Calculations on C18H12Cl4 (space group P-1) with HSE06+D3(BJ) (remark: doubtful: the cell isn't fully relaxed) yield an E_f of -0.03 eV per atom.

With PET-OMat-S (machine-learned potential), we obtain for a two-dimensional crystal of Nb2S3Te (uniaxial strain of +1.6% parallel to the shortest primitive vector) a strain energy Es of 1.216 meV/atom and an in-plane uniaxial stress (+ tensile, − compressive) of 0.709 N/m.

With r2SCAN, we obtain for CsRb2ReO4 (space group I-42m, tetragonal) an E_f of -1.81 eV per atom.

Calculations on Sr2TaNbN2O4 (space group P4cc, tetragonal) (at p = 2.5 GPa) with PBEsol yield a hole effective mass (harmonic mean over directions) of 0.497 m₀.

With LDA, we obtain for FeMnNi3 (space group Cmcm, orthorhombic) (at p = 10 GPa) an electronic density of states near the Fermi level (within about 0.2 eV) of 0.986 states/eV per atom, a spin polarization near EF of -43.26 % and a maximum site-projected spin moment of 3.187 Bohr magnetons.

With r²SCAN+D3(BJ), we obtain for C7H5BrS2 (space group P2_1, monoclinic) a hole effective mass (harmonic mean over directions) of 2.516 m₀.

With r²SCAN+D3(BJ)-ATM+SOC, we obtain for MgCdRh8Zn4Si2 (space group I4/mmm, tetragonal) (strained +3% in shear between [001] and [100]) an electronic density of states near the Fermi level (within about 0.4 eV) of 0.317 states/eV per atom.

In the lab, C34H20F4O2 (P-1) at ambient pressure shows a volume of 10.09 Å³/atom (93 K, diffraction). Calculations on C34H20F4O2 (space group P-1, triclinic) (at p = 6 GPa) with HSE06+D3(BJ) yield an average volume per atom of 7.9 Å³/atom.

With HSE06, we obtain for PtHgF6 (space group R-3, rhombohedral) (uniaxial strain ∥ [0001]: +0.8%) a calculated lowest direct bandgap of 3.673 eV, a strain energy Es of 0.269 meV/atom and a uniaxial stress (tension positive) of 0.217 GPa.

With HISS, we obtain for C4H12F2CuN20 (space group P4nc, tetragonal) a maximum site-projected spin moment of 0.795 Bohr magnetons.

With PBEsol, we obtain for IrTl2SbO8 (space group Cmmm, orthorhombic) (remark: doubtful) an E_f of -0.93 eV per atom.

Calculations on C2H6Zn (space group P2_1/c, monoclinic) (in the C2H6Hg lattice) with rVV10 yield an average nearest-neighbor distance of 1.194 Å and a ⟨d⟩ from the Zn site to its 2 NNs of 1.954 Å.

Calculations on Fe2Al3 (space group P-3m1, trigonal) with MACE-MPA-0 (machine-learned potential) (remark: not the ground state) yield a G_VRH of 49.93 GPa, an E_Hill of 130.6 GPa, a C11 of 180.2 GPa, a C12 of 102.3 GPa, a C13 of 50.54 GPa and a C33 of 253.7 GPa.

Calculations on KTlIn2ICl3 (space group Pm, monoclinic) with PBEsol yield a ⟨d⟩ from the K site to its 6 NNs of 3.241 Å.

Calculations on CdGePAs (space group I2_12_12_1, orthorhombic) with r²SCAN+D3(BJ) (remark: doubtful: it includes the strain energy of another functional's geometry) yield an E_f of -0.14 eV per atom.

Calculations on Sn4HgSeTe4 (space group I4mm) with r²SCAN+rVV10 yield an average volume per atom of 30.0 Å³/atom.

With PBEsol+D3(BJ), we obtain for Ag2Cd2InGa (space group Pm, monoclinic) a calculated bandgap of 0.00 eV.

Calculations on C10O10Re2 (space group C2/c) with rVV10 yield a calculated lowest direct bandgap of 2.761 eV.

With RPA@PBEsol, we obtain for CoNi3Cu2 (space group P3m1, trigonal) (remark: doubtful: it includes the strain energy of another functional's geometry) an E_f of -0.02 eV per atom.

Calculations on ScTiTaO6 (space group P-31c) with PBEsol (remark: without LO-TO splitting) yield a highest optical phonon frequency at Γ of 749 cm⁻¹.

With r2SCAN, we obtain for K2LiAg3V2O8 (space group P-4, tetragonal) (ε_biax = +2% in the (001) plane, all other strains zero) an average nearest-neighbor distance of 2.007 Å, a minimum first-shell coordination distance d_min of Ag of 2.298 Å and a distance from silver to the furthest atom in its first coordination sphere of 2.374 Å.

Calculations on Rb2CuVCl6 (space group P-3m1, trigonal) with HSE06 yield a calculated bandgap of 1.67 eV.

With PBEsol, we obtain for Sc2CrAuC (space group Cmmm, orthorhombic) (ferromagnetic alignment) an a-axis lattice constant of 6.347 Å, a cell parameter along the b axis of 6.348 Å, a c-axis lattice parameter of 3.809 Å, a density ρ of 7.593 g/cc and an average nearest-neighbor distance of 2.248 Å.

Calculations on CrIr2Rh (space group P4/mmm, tetragonal) with PET-OMat-S (machine-learned potential) yield an average volume per atom of 13.8 Å³/atom.